Simulation summary

NiAs-type iron monoantimonide (11-22) (P6_3/mmc) by RPBE -> energy of hydrogen adsorption with the revised Perdew–Burke–Ernzerhof (RPBE) functional 0.09 eV, RPBE Ead(CO) -1.09 eV, E_ads(H) − E_ads(CO) (RPBE) 1.17 eV
orthorhombic LaPdCu4 (Cmmm) by DFT-r2SCAN -> E_form -0.32 eV atom⁻¹
orthorhombic YScNi (Pnma) by DFT-r2SCAN -> magnetic moment per atom 0.00 μB per atom
monoclinic CdAl2Se2S2 (C2) by DFT-PBEsol -> E_form -0.87 eV atom⁻¹
In2O3: In2O3 with 4 F added and 1 O removed, in charge state −1, structure 45e4b4 by DFT-r2SCAN -> energy change from the start -0.14 eV
ZrSnS4 (P2/m) by HSE06+D3 -> cell volume per atom 21.7 Å³/atom
Li2SO4·H2O (P21) by DFT-r2SCAN -> cell volume per atom 10.2 Å³/atom; vs expt.: volume 10.33 Å³/atom (diffraction)
trigonal Ba2Y2Rh7 (P-3m1) by DFT-PBE -> cell volume per atom 22.1 Å³/atom
Pt/Si(110) interface with an interlayer of 1 atomic layers of BeTe by our DFT code (LDA) -> n-type barrier height φBn 1.06 eV, interface separation work (W_sep) 1.54 J/m2, FLP factor S 0.14
Al3InAs2Sb2 on +0%-strained AlGa3Sb4 (cation first) by HSE06 with PBE spin-orbit shift and PBE potential alignment (remark: positive if it keeps its carrier in the second material) -> valence-band lineup 0.366 eV, conduction band offset (CBO) -0.255 eV
Sc2CI2 (R-3m) by optB86b-vdW -> magnetic moment per atom 0.00 μB per atom
monoclinic bismuth phosphate (P2_1/m) by r²SCAN+rVV10 -> theoretical density 6.34 g/cm^3, energy relative to the most stable decomposition products 10 meV/atom, cohesive energy of the solid 5.06 eV atom⁻¹; vs expt.: density 6.323 g/cm³
glaserite-type Cs3NaMo2O8 by DFT-r2SCAN -> cell volume per atom 20.5 Å³/atom
LaNb2N4 (C2/m) by DFT-r2SCAN -> cell volume per atom 14.4 Å³/atom
orthorhombic calcium orthostannate (Pbam) by DFT-r2SCAN -> theoretical density 4.79 g/cm^3, energy relative to the most stable decomposition products -26 meV/atom, cohesive energy of the solid 5.42 eV atom⁻¹
HfO(TeO3) (P21/c), (100) surface by HSE06, with the vacuum from r²SCAN+rVV10 -> ionization potential from the HSE06 hybrid functional 6.42 eV, electron affinity χ of the lowest-energy surface calculated with HSE06 1.41 eV
monoclinic Cs2Cd2O3 (C2/m) by DFT-HSE06 -> calculated Eg 2.37 eV
SnSe containing 10^18.7 Na atoms/cm³, grown at 425 °C and anion richness 1 (0 = anion-poor, 1 = anion-rich) by HSE (33% exact exchange) -> acceptor depth 0.00300 eV
tetragonal AgLuS2 (I4_1md) by PET-MAD, in a cluster expansion on structures that the potential relaxed and DFT didn't -> order–disorder transition temperature from an MLIP-based cluster expansion 954 K, complete disordering temperature (MLIP-based cluster expansion) 994 K, fraction of antisite defects at 1000 K (ML potential cluster expansion) 50 %, ordering energy from an MLIP-based cluster expansion 51 meV/atom
tetragonal LaIrZnAs2 (001) (P4/nmm) by learned potential, on a structure that it relaxed and DFT didn't -> C adsorption energy from a machine-learned potential (structure relaxed with the same potential) 4.63 eV, CH3 adsorption energy from relaxation with a machine-learned potential 0.82 eV, ΔE_C* − ΔE_CH3* (ML potential, structure optimized with the same potential) 3.80 eV
Rh3Cu/Ru(0001) at −1.7% strain, 250 °C by VASP (RPBE) -> d-band center -1.77 eV, minimum exchange energy with the second layer 0.47 eV, adsorption energy of CO -1.51 eV, C–O stretching wavenumber of CO adsorbed at a top site 2030 1/cm
SiGeO4 in the SSZ-35 (STF) framework at 6 bar and 345 K, Cl2/N2 mixture, 5% Cl2 by VASP (PBE-D3) -> selectivity 66.0
hexagonal zirconium monotelluride (10-10) (P-6m2) by r²SCAN+rVV10 -> specific surface energy 1.50 J/m2
hexagonal ScRuGe (11-21) (P-62m) by PET-MAD (on structures that it relaxed, not DFT) -> energy barrier for dissociating gaseous N2 on the surface from a machine learning force field (MLFF), with structures optimised by the same model 0.51 eV, N2 dissociation barrier from the adsorbed state, with energies and relaxed structures from a machine-learned interatomic potential 1.50 eV
0.6-µm-thick GaP layer doped at 1 × 10¹⁵ cm⁻³ by VASP (mBJ) (remark: an upper limit) -> log₁₀ J_tun at breakdown -20 A/cm²
tetragonal LaTiNb3 (P4/nmm), spin polarisation off by DFT-PBE -> theoretical density 7.30 g/cm^3, cohesive energy of the solid 6.01 eV atom⁻¹, DOS at the Fermi level 1.67 per eV per atom
B-type CoSi2/Si (3/3 Ge in plane 1, doping 3 × 10²⁰ cm⁻³) by our DFT code (r²SCAN) -> n-type barrier height φBn 0.249 eV, Fermi level depth in the slab's bands 0.00 eV, log10 of the p-type specific contact resistance -8.51 Ω cm²
tetragonal TlBi(PO4)2 (001) (I-4) by band alignment in G0W0 (on r²SCAN's bands) -> G₀W₀ ionization energy (IE) of the lowest-energy facet 8.67 eV, EA (G0W0) 5.75 eV
YBi3O4Cl4 (Pmm2), (010) surface by r²SCAN+rVV10 -> electron affinity (EA) from the exchange-correlation functional used for the slab 2.94 eV, ionisation potential (IP) with the slab's exchange-correlation functional 6.14 eV
trigonal CdGa2HfN4 (P3m1) by DFT-HSE06 -> magnetic moment per atom 0.00 μB per atom
GaP containing 10^19.72 Be atoms/cm³, grown at 750 °C and anion richness 0 (0 = anion-poor, 1 = anion-rich) by VASP (PBEsol) -> log₁₀ of the valence-band hole concentration in cm⁻³ 19.71, log₁₀ of the charge carried by compensating defects in e per cm³ 17.38, supersaturation in energy terms 0.0157 eV
Li- and Al-doped ZnTe (N_Li = 10^20.4 cm⁻³, N_Al = 10^20.2 cm⁻³, T_growth = 1000 °C, anion share = 0.95) by HSE (33% exact exchange) defect energies in mass action -> log₁₀ of the valence-band hole concentration in cm⁻³ 19.28